Computed values

PBEsol predicts that a neutral vacant aluminum site (next to 3 As and 1 P) in orthorhombic Al4PAs3 [Amm2] (64-atom supercell, elemental reference states) has an E_form of 4.4 eV.
Experimentally, SiO2 (amorphous) has an electron affinity of 0.9 eV (300 K, approximate). PBEsol+D3(BJ) predicts that the (110) surface of orthorhombic tridymite (SiO2) [C2221] (4.4 Å film) has an electron affinity of 2.8 eV.
Measurements on MgS (Fm-3m) find a volume of 17.61 Å³/atom (diffraction). PBE predicts that rock-salt MgS [Fm-3m] has a cell volume per atom of 18 A^3/atom.
vdW-DF-C09 gives a neutral Ta vacancy in Li2TaNbO6 [R3] (40-atom cell, from the pure elements) (remark: doubtful: it includes the strain energy of another functional's geometry) an E_form of 18.1 eV.
rev-vdW-DF2 gives a substitutional chlorine impurity at the selenium site in trigonal ZrTiS3Se [P3m1] (1-in-4 replacement) (remark: doubtful) a total spin moment per cell of 0.117 μ_B and a largest on-site spin moment of 0.031 μ_B.
revPBE+D3(BJ) gives the (11-20) surface of NaBiS2 [R-3m] (4.1 Å film) a VBM depth below vacuum of 4.8 eV.
PET-OMat-S (machine-learned potential) gives orthorhombic LaPt2GeSi [Pmm2] a bulk modulus B_0 of 129 GPa.
SevenNet-0 (machine-learned potential) predicts that trigonal Cd3SSeTe [P3m1] has a Hill-averaged shear modulus G_H of 11.45 GPa, an aggregate Young's modulus Y (VRH) of 31.40 GPa, a C11 of 55.39 GPa, a C12 of 34.27 GPa, a C13 of 30.30 GPa and a C33 of 65.30 GPa.